| Compound | Symmetry | Case | Functional | Remark | Result | experiment |
|---|---|---|---|---|---|---|
| copper chromium telluride CuCrTe₂ | P-4m2 | - | SevenNet-0 (machine-learned potential) | - | volume 28.0 Å³/atom | - |
| CsCl-type LiPb | - | - | GGA-PBE | - | volume 22.7 Å³/atom | volume 21.84 Å³/atom (diffraction) |
| barium zirconium tin oxide Ba₂ZrSnO₆ | P4/mmm | - | GGA-PBE | - | electron effective mass 0.39 m_e | - |
| TiPd₂Ir intermetallic | Fm-3m | - | PET-OMAD-S (machine-learned potential) | doubtful: the cell is unstable against strain in DFT | elastic constant C11 116.2 GPa; elastic constant C12 266.8 GPa; elastic constant C44 90.34 GPa | - |
| ordered Ba₀.₅Ca₀.₅ZrO₃ | Imm2 | [001]–[010] shear strain: +1.5% | HSE06@PBE | - | computed band gap 5.60 eV | - |
| MnZrO3 | R3c | - | MACE-MPA-0 (machine-learned potential) | not the ground state | bulk modulus 162 GPa | - |
| ordered KCl₀.₅Br₀.₅ | R-3m | - | AM05 | - | volume 34.4 Å³/atom | - |
| barium hafnium tungsten sulfide BaHf₂W₂S₆ | P4/mmm | - | PET-OMAD-S (machine-learned potential) | - | elastic constant C44 48.82 GPa | - |